Calculated properties

SrLaO [C2/m]
functional: r²SCAN+rVV10
remark: the magnetic order is undecided
largest atomic moment: 0.09 μB
magnetisation: 0.00 T
size of the spin polarisation at Fermi level: 46 %

CoGa$_{2}$V [Fm$\bar{3}$m]
functional: r²SCAN+rVV10
largest atomic moment: 2.01 μB
magnetisation: 0.63 T
size of the spin polarisation at Fermi level: 11 %
lead of parallel spins over the best other order: 123 meV per magnetic atom

La4Pt6O19 [I23]
functional: r²SCAN
largest atomic moment: 0.13 μB
magnetisation: 0.06 T
size of the spin polarisation at Fermi level: 99 %

NiO$_{8}$Pt$_{3}$Zn [R$\bar{3}$m]
functional: r²SCAN+U
largest atomic moment: 1.71 μB
magnetisation: 0.00 T
lead of parallel spins over the best other order: -9 meV per magnetic atom

Pd$_{15}$Se$_{2}$ [P$\bar{4}$m2]
functional: r²SCAN+rVV10
remark: the magnetic order is undecided
largest atomic moment: 0.45 μB
magnetisation: 0.15 T
size of the spin polarisation at Fermi level: 43 %
lead of parallel spins over the best other order: 0.0 meV per magnetic atom

Co$_{2}$GeSc [Fm$\bar{3}$m]
functional: r²SCAN
largest atomic moment: 1.15 μB
magnetisation: 0.00 T
size of the spin polarisation at Fermi level: 0.00 %
lead of parallel spins over the best other order: -31.3 meV per magnetic atom

GdO$_{6}$V$_{3}$ [P2$_{1}$2$_{1}$2$_{1}$]
functional: r²SCAN
largest atomic moment: 6.84 μB
magnetisation: 0.27 T
lead of parallel spins over the best other order: -17 meV per magnetic atom

AsMn$_{2}$Te [Pna2$_{1}$]
functional: r²SCAN
largest atomic moment: 4.17 μB
magnetisation: 0.95 T
size of the spin polarisation at Fermi level: 100 %
lead of parallel spins over the best other order: 18 meV per magnetic atom

ilmenite NiO$_{3}$Ti
functional: r²SCAN+U
largest atomic moment: 1.69 μB
magnetisation: 0.00 T
lead of parallel spins over the best other order: -2 meV per magnetic atom
observed: ordered moment 2.25 μB (powder, for Ni, neutron diffraction), saturation moment per atom 0.446 μB (in a saturating field, 1.5 K, pulsed-field magnetisation)

calcite-type BO$_{3}$V
functional: r²SCAN+U
largest atomic moment: 1.61 μB
magnetisation: 0.52 T
lead of parallel spins over the best other order: 7 meV per magnetic atom
observed: net moment 0.362 μB/atom (from static magnetisation)

AsNaNiO$_{4}$ [R$\bar{3}$]
functional: r²SCAN+U+rVV10
largest atomic moment: 1.71 μB
magnetisation: 0.00 T
lead of parallel spins over the best other order: -5 meV per magnetic atom

CoHO$_{3}$P [R$\bar{3}$]
functional: r²SCAN+U+rVV10
remark: the magnetic order is undecided
largest atomic moment: 2.63 μB
magnetisation: 0.00 T
lead of parallel spins over the best other order: 0.0 meV per magnetic atom

Al$_{34}$GaGdN$_{36}$ [P3m1]
functional: r²SCAN
remark: the magnetic order is undecided
largest atomic moment: 6.79 μB
magnetisation: 0.11 T
lead of parallel spins over the best other order: 0.0 meV per magnetic atom

Cu3Fe3Ga2Se8 [P-4]
functional: r²SCAN
largest atomic moment: 3.39 μB
magnetisation: 0.00 T
size of the spin polarisation at Fermi level: 0.00 %
lead of parallel spins over the best other order: -101 meV per magnetic atom

Cs$_{6}$Cu$_{3}$FeS$_{8}$Se$_{4}$Ta$_{2}$ [Fddd]
functional: r²SCAN
largest atomic moment: 2.90 μB
magnetisation: 0.05 T
size of the spin polarisation at Fermi level: 100 %
lead of parallel spins over the best other order: 11 meV per magnetic atom

Cr$_{2}$Ni$_{5}$O$_{8}$ [Immm]
functional: r²SCAN+U
largest atomic moment: 2.53 μB
magnetisation: 0.16 T
lead of parallel spins over the best other order: -70.5 meV per magnetic atom